HSE06 predicts that B4P2AsSb (P-4m2) has an E_f of -0.11 eV/atom.
HLE17 gives Fe2PtPd (P4/mmm) (biaxially strained by +2.4% in the (001) plane, cell otherwise fixed) a total magnetic moment per atom of 1.73 μ_B/atom.
r2SCAN gives chalcopyrite CuTlTe2 (biaxial ε_∥ = -0.5%, (001) plane) (remark: without LO-TO splitting) a top zone-centre optical mode of 170 cm-1.
rVV10 gives Al2Si2TeS (P2/m) a reciprocal of the direction-averaged inverse hole effective mass of 0.348 mₑ, a G_H of 16.98 GPa, a polycrystalline Young's modulus (Hill) of 44.28 GPa, a highest Gamma-point phonon wavenumber of the calculated cell of 477.3 cm-1, an alloy formation enthalpy from the R-3m parent compounds AlSiTe and AlSiS of 1.289 meV per atom and a Poisson's ratio (Hill) of 0.304.
rev-vdW-DF2 gives LaYBi2 (R-3m) a DOS within ~0.2 eV of E_F of 0.151 states/eV per atom and an avg. Fermi velocity v_F of 5.476 10⁵ m/s.
r2SCAN gives Dy2O2Se (P-3m1) a DOS within ~0.2 eV of E_F of 1.887 states/eV per atom, an electron spin polarization in an energy window around E_F of -100 % and a largest atomic spin magnetic moment of 4.864 μ_B. As measured, it has an ordered moment of 9 μB (for Dy, 1.5 K).
mBEEF predicts that La2Au4Zn2GaSn (C222) has a cell volume per atom of 21.4 Å³ per atom.
MACE-MPA-0 (machine-learned potential) gives In4Bi (P-3m1) (-1.6% uniaxial strain along [1-100]) an E_strain of 0.201 meV per atom and a longitudinal stress in uniaxial tension (+) or compression (−) of -0.123 GPa.
r2SCAN gives Hf2CrMn3 (R-3m) (remark: doubtful) a cell volume per atom of 15.5 Å³ per atom.
SevenNet-0 (machine-learned potential) gives L12 ZrAl3 (Pm-3m) (at 12 GPa) a cell volume per atom of 15.7 Å³ per atom. In the lab, ZrAl3 (I4/mmm) at ambient pressure shows a volume of 17.26 Å³/atom (diffraction).
PBEsol+U+D3(BJ)+SOC gives MgZn3Se2Te2 (P3m1) (P = 6 GPa) (remark: without LO-TO splitting) a top zone-centre optical mode of 364 cm-1.
PBEsol gives Rb3AsO4 (P63) a cell volume per atom of 26.1 Å³ per atom.